1. Ta3NbO10 (space group P4mm, no. 99): HSE06@PBE calculated bandgap 3.18 eV
2. Ti2NbMoS8 (space group C2/m, no. 12): GGA-PBEsol density of states N(E) averaged over approximately EF ± 0.4 eV 0.478 states/eV per atom
3. elemental rhodium (space group Fm-3m, no. 225): GGA-PBE C44 185.9 GPa, Poisson's ratio νH in the Hill approximation 0.253, longitudinal acoustic velocity (polycrystalline average) 6.180 km/s, S-wave velocity of the polycrystalline material 3.556 km/s, Debye temperature from elastic wave velocities 486.9 K [observed: C44 184 GPa (single crystal), Poisson's ratio 0.27, longitudinal speed of sound 6 km/s (polycrystal), transverse speed of sound 3.47 km/s, Debye temperature 480 K (0 K)]
4. wurtzite aluminium arsenide, in the GaAs lattice: GGA-PBEsol softest optical mode frequency at q = 0 (negative if unstable) 67.29 cm⁻¹
5. Mo2S3Se (space group P3m1), -1% uniaxial strain along [0001]: vdW-DF-cx CBM effective mass 0.60 m₀
6. YbNiSb half-Heusler: PET-OMat-S (machine-learned potential) volume 20.6 A^3/atom [observed: volume 20.23 Å³/atom (diffraction)]
7. Mn3Fe3O8 (space group R-3m): r²SCAN (remark: not the ground state; doubtful: it includes the strain energy of another functional's geometry) E_form -1.77 eV atom⁻¹
8. SnHgSe2 (space group Cm, no. 8): PET-OMat-S+D3(BJ) (machine-learned potential) bulk modulus K 25 GPa
9. WMo (space group Cmme, no. 67), (010) in-plane biaxial strain of +2%: MACE-MPA-0 (machine-learned potential) softest optical mode frequency at q = 0 (negative if unstable) 88.77 cm⁻¹
10. rock-salt LaS (space group Fm-3m): GGA-PBE density of states N(E) averaged over approximately EF ± 0.2 eV 0.464 states/eV per atom, average vF 8.665 10⁵ m/s
11. LiBiSn2O6 (space group P4/mmm, no. 123): MACE-MPA-0 (machine-learned potential) C44 51.39 GPa, Poisson's ratio νH in the Hill approximation 0.305, longitudinal acoustic velocity (polycrystalline average) 5.930 km/s, S-wave velocity of the polycrystalline material 3.140 km/s, Debye temperature from elastic wave velocities 439.9 K
12. Lu3ZrP4 (space group Pm-3m): PET-OMAD-S (machine-learned potential) longitudinal acoustic velocity (polycrystalline average) 4.352 km/s, S-wave velocity of the polycrystalline material 2.425 km/s, Debye temperature from elastic wave velocities 299.1 K
13. La4Bi2O3 (space group P-6m2): r2SCAN+D4 (remark: doubtful) density of states N(E) averaged over approximately EF ± 0.2 eV 0.064 states/eV per atom
14. ZrGe3O8 (space group Cmmm, no. 65): r2SCAN+rVV10 volume 10.1 A^3/atom
15. Ta (space group Im-3m): r²SCAN density of states N(E) averaged over approximately EF ± 0.2 eV 1.305 states/eV per atom, average vF 5.956 10⁵ m/s
16. In6GaSb7 (space group R3m, no. 160), ε_biax = +1.6% in the (0001) plane, all other strains zero: GGA-PBE average nearest-neighbor distance 2.861 Å, shortest bond length from Ga to its first coordination sphere 2.718 Å, longest Ga bond length in the first coordination shell 2.838 Å
17. ScNbP2I2 (space group Pm, no. 6): PBE+D3(BJ) CBM effective mass 1.51 m₀
18. CdHgS2 (space group Cm), -1% uniaxial strain along [100]: HSE06@PBE calculated min. direct gap 1.198 eV
19. HfTaS2Te2, 2D sheet, biaxially strained in plane by +0.5%: r²SCAN average nearest-neighbor distance 2.602 Å, vertical distance between the top and bottom atoms 3.767 Å, shortest bond length from Te to its first coordination sphere 2.820 Å, longest Te bond length in the first coordination shell 2.870 Å
20. In2AuSb3 (space group Cm, no. 8), Imm2 ordered phase: RPBE density of states N(E) averaged over approximately EF ± 0.4 eV 0.481 states/eV per atom
21. YScInN3 (space group P3m1, no. 156): AM05 CBM effective mass 0.47 m₀
22. NbAlN2 (space group P-3m1), -1.2% biaxial strain in the (0001) plane: r²SCAN volume 9.4 A^3/atom
23. rhombohedral potassium hexafluoroarsenate(V), +3% strain along the [11-20] axis, no transverse cell relaxation: HSE06@PBE calculated min. direct gap 7.249 eV
24. CdHfAs2O8 (space group I-4m2, no. 119): HSE06@PBE calculated bandgap 4.70 eV
25. Mn6PbGe (space group P-6m2, no. 187): SevenNet-0 (machine-learned potential) bulk modulus K 141 GPa
26. 8H-SiC (space group P63mc), +1% biaxial strain in the (0001) plane: BLYP ΔE vs. the undeformed cell 3.373 meV atom⁻¹, average of the two in-plane principal stresses (tension taken as positive) 5.193 GPa
27. Ga2TeSe (space group P63mc, no. 186): PET-OMAD-S+D3(BJ) (machine-learned potential) E_form -0.36 eV atom⁻¹
28. LiZn2 (space group P6/mmm): GGA-PBEsol softest optical mode frequency at q = 0 (negative if unstable) -35.26 cm⁻¹
29. Ga4ScAlN6 (space group Cm, no. 8), ε_[001] = -1.2%, uniaxial: GGA-PBE ΔE vs. the undeformed cell 1.141 meV atom⁻¹, σ_uniaxial (tensile > 0) -2.494 GPa
30. mercury(II) telluride (space group P63mc, no. 186): GGA-PBEsol volumetric mass density 7.867 g/cm3, average nearest-neighbor distance 2.820 Å, lattice parameter a 4.606 Å, c 15.08 Å, average nearest-neighbor distance at the 4-coordinate Hg site 2.823 Å [observed: HgTe (zincblende, F-43m): density 8.12 g/cm³ (300 K)]
31. YScAl2N4 (space group Pmm2, no. 25): GGA-PBE longest N bond length in the first coordination shell 2.355 Å
32. Na3Li3CdBr8 (space group C2/m, no. 12), ε_biax = +1.5% in the (100) plane, all other strains zero: GGA-PBEsol average nearest-neighbor distance 2.816 Å, shortest bond length from Li to its first coordination sphere 2.779 Å, longest Li bond length in the first coordination shell 2.894 Å